Computed values

[r2SCAN] In2Ga2Al3Sb7 (R3m): lattice constant a = 4.436 Å, lattice constant c = 76.21 Å, density = 4.995 g/cm³, mean distance to the nearest neighbour = 2.688 Å
[r2SCAN] AgCu7 (P-6m2), at 9 GPa: lattice constant a = 4.038 Å, lattice constant c = 7.186 Å, density = 9.043 g/cm³, mean distance to the nearest neighbour = 2.323 Å, shortest distance from Ag to its first shell of neighbours = 2.331 Å, longest distance from Ag to its first shell of neighbours = 2.644 Å
[r2SCAN] monoclinic AgCNS, -1% biaxial strain in the (100) plane: lattice constant a = 8.809 Å, lattice constant b = 8.013 Å, lattice constant c = 8.062 Å, density = 3.884 g/cm³, mean distance to the nearest neighbour = 1.526 Å, shortest distance from Ag to its first shell of neighbours = 2.126 Å; vs measured: AgCNS (C2/c): a = 8.792, b = 7.998, c = 8.207 Å (293 K, X-ray diffraction, on the paper's own axes); unstrained AgCNS (C2/c): density 3.746 g/cm³
[PBEsol] L10 CoPt (P4/mmm), +1% uniaxial strain along [001]: lattice constant a = 2.648 Å, lattice constant c = 3.706 Å, density = 16.23 g/cm³, mean distance to the nearest neighbour = 2.634 Å, shortest distance from Pt to its first shell of neighbours = 2.634 Å, longest distance from Pt to its first shell of neighbours = 2.648 Å; vs measured: unstrained CoPt (P4/mmm): a = 2.691, c = 3.684 Å (diffraction); unstrained CoPt (phase not stated): density 15.74 g/cm³ (annealed, partially ordered)